Simulation summary

scandium indium zinc selenide ScInZnSe3 in No. 63 by PET-OMAD-S (machine-learned potential) (remark: without LO-TO splitting) => ω_max(Γ) 258 cm⁻¹
lutetium rhodium fluoride LuRhF6 in No. 148 by r2SCAN => mean atomic volume 14 Å³/atom
RhZr2 intermetallic in No. 140 by r2SCAN => calculated band-gap energy 0.0 eV; vs lab value: band gap = 0 eV (a metal, no gap)
BeZn5S6 in P3m1 by PBEsol => heat of formation -0.8 eV atom⁻¹
cesium calcium cadmium sulfide Cs2CaCd2S4 in No. 12 by BEEF-vdW => harmonic mean of the directional hole effective masses 0.998 mₑ
infinite-layer SrCuO2 in P4/mmm by PBEsol+D4 (remark: without LO-TO splitting) => ω_max(Γ) 529 cm⁻¹; vs lab value: SrCuO2 (Cmcm): highest zone-centre phonon = 580 cm⁻¹ (single crystal, polarized far-infrared reflectivity fit)
TaPt intermetallic in No. 123 by LDA (remark: without LO-TO splitting) => ω_max(Γ) 164 cm⁻¹
niobium cobalt germanide NbCoGe in No. 129 by PBEsol => mean atomic volume 14 Å³/atom
PdPt2In3 intermetallic in No. 164 by r2SCAN => mean atomic volume 18 Å³/atom
ordered Ca0.5Sr2.5As2 in No. 164 by MVS => electron effective mass 0.51 mₑ
ordered Mg0.75Zn0.25Te in No. 8 by HSE06 => mean atomic volume 33 Å³/atom
Rh2O3(II)-type gallium oxide by r2SCAN => mean atomic volume 9 Å³/atom; vs lab value: Ga2O3 (C2/m): volume = 10.44 Å³/atom (273 K, diffraction)